DFT results

compound  symmetry  theory  bulk modulus K [GPa]  experiment
BeTi2O3  P-62m  r2SCAN+U  175  -
BaSrMgIrO6  F-43m  DFT-r2SCAN  138  -
Ge$_{4}$SiO$_{4}$Te$_{2}$Se$_{4}$  I$\bar{4}$  DFT-r2SCAN  13  -
sperrylite (platinum diarsenide)  -  DFT-r2SCAN  153  bulk modulus = 224 GPa (cubic pyrite, powder, synchrotron X-ray diffraction in diamond anvil cell)
K$_{2}$Ni$_{3}$TeO$_{8}$  P2$_{1}$/c  r2SCAN+U  75  -
Y$_{5}$RhAu$_{9}$  Cm  DFT-r2SCAN  108  -
TlSbPo$_{2}$  P6$_{3}$/mmc  r2SCAN+rVV10  35  -
popovite (Cu$_{5}$O$_{2}$(AsO$_{4}$)$_{2}$)  -  r2SCAN+U  92  -
BaSbTe$_{3}$  P2$_{1}$/c  DFT-r2SCAN  21  -
Sr(VO)$_{2}$(PO$_{4}$)$_{2}$  Fdd2  r2SCAN+U  117  -
BaSrScGaO₅  Cc  DFT-r2SCAN  114  -
Nb$_{4}$C$_{3}$O$_{2}$  R$\bar{3}$m  DFT-r2SCAN  120  -